Formula, Symmetry, Case, Method, Volume [Å³ per atom], observed
NiS, Fm-3m, +4.5% uniaxial strain along [111], PET-OMat-S (machine-learned potential), 13.3, unstrained NiS (R3m): volume = 14.02 Å³/atom (diffraction)
Ni-Ag-Cu-Sn compound Ni4AgCuSn2, R-3m, +0.8% biaxial strain parallel to (0001), GGA-PBE, 14.3, -